Experiment gives Li2O (Fm-3m) a band gap of 8.0 eV (single crystal). When cubic Li2O (Fm-3m) is calculated with hybrid DFT (HSE06), the theoretical VBM–CBM gap is 6.60 eV.

We ran DFT-PBEsol on cubic ordered ScAs0.75P0.25 (Pm-3m) and found that its theoretical VBM–CBM gap is 0.00 eV.

We ran WC on tetragonal PbTiO3 (P4mm) (pressure: 10 GPa) and found that its theoretical VBM–CBM gap is 1.51 eV.

Measurements on TiO2 (I41/amd) find a band gap of 3.4 eV. We ran PBE0 on anatase TiO2 (I41/amd) and found that its theoretical VBM–CBM gap is 4.38 eV.

We ran PBE0@PBE on tetragonal ordered LiI0.5Cl0.5 (P4/mmm) and found that its theoretical VBM–CBM gap is 6.26 eV.

As measured, ScB2 (P6/mmm) at ambient pressure has a band gap of 0 eV (a metal, no gap). We ran RPBE on AlB2-type ScB2 (pressure: 1.5 GPa) and found that its theoretical VBM–CBM gap is 0.00 eV.

We ran hybrid DFT (HSE06) on trigonal ordered Hg0.5Zn0.5Se (P3m1) (at the lattice parameters of HgZnS2) and found that its theoretical VBM–CBM gap is 1.19 eV.

We ran DFT-PBEsol on tetragonal ordered In0.5Al0.5Sb (P-4m2) ((001) in-plane biaxial strain of -1.5%) and found that its theoretical VBM–CBM gap is 0.52 eV.

When AlP (F-43m) is measured, the band gap is 2.41 eV (zincblende, 300 K, indirect). We ran r2SCAN+D4 on zinc-blende AlP (F-43m) and found that its theoretical VBM–CBM gap is 1.91 eV.

We ran DFT-PBEsol on delafossite CuAlO2 (R-3m) (at 8 GPa) and found that its theoretical VBM–CBM gap is 2.09 eV.

We ran DFT-PBEsol on SrCd2As2 (P-3m1) (on the lattice of BaCd2As2) and found that its theoretical VBM–CBM gap is 0.00 eV.

We ran hybrid DFT (HSE06) on cubic AlB3N4 (P-43m) and found that its theoretical VBM–CBM gap is 4.94 eV.

We ran r2SCAN+D3(BJ) on tetragonal CaGaC (P4/nmm) and found that its theoretical VBM–CBM gap is 0.00 eV.

When Zn4Te3Se (P-43m) is calculated with revPBE, the theoretical VBM–CBM gap is 1.28 eV.

We ran HSE06@PBE on tetragonal ordered Mg0.5Hg0.5S (P-4m2) (at the lattice parameters of CdHgS2) and found that its theoretical VBM–CBM gap is 1.97 eV.

When tetragonal ordered Cs0.5Na0.5F (P4/mmm) is calculated with PBE0@PBE, the theoretical VBM–CBM gap is 6.67 eV.

We ran HSE06@PBE on antiperovskite K3AuO and found that its theoretical VBM–CBM gap is 1.85 eV.

We ran WC on tetragonal TaAs (I41md) and found that its theoretical VBM–CBM gap is 0.00 eV.

As measured, PtAl2 (Fm-3m) at ambient pressure has a band gap of 0 eV (a metal, no gap). We ran PBEsol+SOC on CaF2-type PtAl2 (pressure: 1.5 GPa) and found that its theoretical VBM–CBM gap is 0.00 eV.

When tetragonal TiTaIr2 (P4/mmm) is calculated with DFT (LDA), the theoretical VBM–CBM gap is 0.00 eV.

In experiments on unstrained GaN (P63mc), the band gap is 3.44 eV (direct). When GaN (uniaxially strained by -2% along [0001]) is calculated with HSE06@PBE, the theoretical VBM–CBM gap is 3.26 eV.

As measured, BeSe (F-43m) has a band gap of 4.0 eV. When B3 BeSe is calculated with HSE06@PBE, the theoretical VBM–CBM gap is 3.45 eV.

When tetragonal ordered Mg0.5Hg0.5Se (P-4m2) is calculated with HSE06@PBE, the theoretical VBM–CBM gap is 1.48 eV.

When tetragonal ordered In0.25Ga0.75P (P-4m2) is calculated with hybrid DFT (HSE06), the theoretical VBM–CBM gap is 2.23 eV.